| crystal | space group | case | method | ΔE_f [eV/atom] | experiment |
|---|---|---|---|---|---|
| hexagonal BaTiO3 | P63/mmc | - | HSE06 | -3.22 | BaTiO3 (P4mm): formation enthalpy = -1659.8 kJ/mol (298 K) |
| Cd3MgSe4 | P-43m, cubic | - | HSEsol | -0.90 | - |
| Cd2SnSiAs4 | I-4 | - | r²SCAN+rVV10 | -0.18 | - |
| caesium perbromate | I4_1/amd, tetragonal | - | r²SCAN+rVV10 | -0.49 | - |
| NiSbS | P213 | - | r²SCAN+rVV10 | -0.38 | - |
| ε-Ag3Sn | Pmmn | - | PBEsol | -0.05 | formation enthalpy = -18.8 kJ/mol (extrapolated from measurements at 327 to 427 K, at 298 K, by electromotive force measurements) |
| SnPb2Ca5Br16 | Cm, monoclinic | - | HSEsol | -1.74 | - |
| Sr2Ca2NF5 | Immm | - | r²SCAN+rVV10 | -3.43 | - |
| Sr4Nb5O15 | C2/m | - | r2SCAN | -3.12 | - |
| Hg3TeS2 | Imm2, orthorhombic | - | r²SCAN+rVV10 | -0.17 | - |
| OsRu3 | P6_3/mmc, hexagonal | - | r2SCAN | -0.01 | - |
| La3SbSe6 | Cmc2_1, orthorhombic | - | r²SCAN+rVV10 | -1.78 | - |
| Ni7CoSi8 | P-1, triclinic | - | PBEsol | -0.60 | - |
| WSc7B24O48 | P1, triclinic | - | r2SCAN | -2.78 | - |
| V2SnO7 | Pa-3, cubic | - | r²SCAN+rVV10 | -2.31 | - |
| Sn23Rh36Mn | R3, rhombohedral | spin polarisation off | r2SCAN | -0.29 | - |
| FeB-type CuEu | - | - | r²SCAN+rVV10 | -0.11 | - |
| TiGdO3 | Pnma, orthorhombic | - | r²SCAN+rVV10 | -3.56 | - |
| Bi4Y7 | C2/m, monoclinic | - | r²SCAN+rVV10 | -0.82 | - |
| IrSn7Zn8Cu8Ag8Se32 | C2, monoclinic | - | r²SCAN+rVV10 | -0.39 | - |
| InGd3O | Pm-3m, cubic | - | r2SCAN | -1.53 | - |
| Nb27F | I4/mmm, tetragonal | spin polarisation off | r2SCAN | -0.09 | - |
| BaGa2Te4 | I422 | - | HSE06 | -0.94 | - |
| spinel Sc2CdSe4 | - | - | HSE06 | -1.61 | - |
| RhTa | P4/mmm, tetragonal | - | r2SCAN | -0.50 | - |
| Ir4Si5 | P21/m | - | r²SCAN+rVV10 | -0.70 | - |
| V5Ge3 | I4/mcm, tetragonal | - | r2SCAN | -0.42 | formation enthalpy = -331.8 kJ/mol, or -0.4299 eV/atom (tetragonal, 298 K) |
| Pd8Ge2Te | C2/m | - | r2SCAN | -0.41 | - |
| TlHg5Ca6 | Immm, orthorhombic | - | r²SCAN+rVV10 | -0.60 | - |
| Cu2Ge3O8 | C2/m | - | r²SCAN+U | -1.52 | - |
| AlIn3N4 | Cm, monoclinic | - | r2SCAN | -0.41 | - |
| Pd3EuB | Pm-3m, cubic | - | r²SCAN+rVV10 | -0.52 | - |